Simulation summary

formula & space group & case & lab value & theory & volume [Å³/atom] \\
\hline
rock-salt CsBr & Fm-3m, cubic & under an applied pressure of 3 GPa & - & PET-OMat-S (machine-learned potential) & 42 \\
VMoSi$_4$ & C2/m, monoclinic & - & - & DFT-PBEsol & 13 \\
ordered InCl$_{0.5}$I$_{0.5}$ & Amm2, orthorhombic & +2.4% (001) biaxial strain & - & DFT (LDA) & 31 \\
3R β-CuCNS & R3m, rhombohedral & - & CuCNS (Pbca): volume 16.53 Å³/atom (diffraction) & MACE-MPA-0 (machine-learned potential) & 18 \\
TmNiAl4 & Cmcm & - & - & DFT-PBE & 17 \\
Ru & Fm-3m & - & Ru (P63/mmc): volume 13.55 Å³/atom (diffraction) & SevenNet-l3i5 (machine-learned potential) & 14 \\
TaTiNb$_2$Cu$_4$ & P4mm, tetragonal & - & - & SevenNet-l3i5 (machine-learned potential) & 15 \\
LaYAl$_2$O$_6$ & I-42m, tetragonal & +2% (100) biaxial strain & - & r2SCAN+D3(BJ) & 11 \\
BaNi2As2 & I4/mmm & at 20 GPa & - & PET-OMat-S (machine-learned potential) & 16 \\
ordered Ge$_{0.125}$Si$_{0.875}$ & R3m, rhombohedral & - & - & GFN1-xTB (tight binding) & 22 \\
Ru$_9$Rh & P-6m2, hexagonal & -2.4% (0001) biaxial strain & - & DFT-PBEsol & 13 \\
InGa2PAs2 & I-4m2 & - & - & DFT (LDA) & 23 \\
Cu$_2$ZrSiO$_6$ & R3, rhombohedral & - & - & MACE-MPA-0 (machine-learned potential) & 11 \\
CuS & P42/mmc & - & CuS (P63/mmc): volume 17.01 Å³/atom (diffraction) & MACE-MPA-0 (machine-learned potential) & 18 \\
Cd2SeSO8 & Pm & +2% biaxial strain in the (001) plane & - & SevenNet-0 (machine-learned potential) & 14 \\
ordered Cd$_{0.5}$Zn$_{0.5}$S$_{0.5}$Se$_{0.5}$ & P3m1, trigonal & uniaxially strained by -2.4% along [0001] & - & PET-MAD-S 1.6 (machine-learned potential) & 24 \\
AgCu$_2$In & F-43m, cubic & under an applied pressure of 2 GPa & - & DFT-PBE & 16 \\
Ta$_2$NbMoC$_4$ & Cm, monoclinic & +0.8% (001) biaxial strain & - & DFT-PBE & 11 \\
Y2FeAlO6 & Fm-3m & - & - & PET-OMat-S (machine-learned potential) & 10 \\
ordered AlP$_{0.4}$As$_{0.6}$ & R3m, rhombohedral & - & - & DFT-PBEsol & 22 \\
Ta$_2$NbSi$_6$ & C222, orthorhombic & uniaxially strained by -1.2% along [010] & - & DFT-PBE & 15 \\
LaLuSc2O6 & P-3m1 & - & - & DFT-r2SCAN & 14 \\
body-centered cubic Au & - & - & Au (Fm-3m): volume 16.88 Å³/atom (293 K, diffraction) & DFT-PBE & 18 \\
Cs$_3$As & Fm-3m, cubic & under an applied pressure of 2 GPa & Cs3As (P63cm) at ambient pressure: volume 46.77 Å³/atom (293 K, diffraction) & DFT (LDA) & 35 \\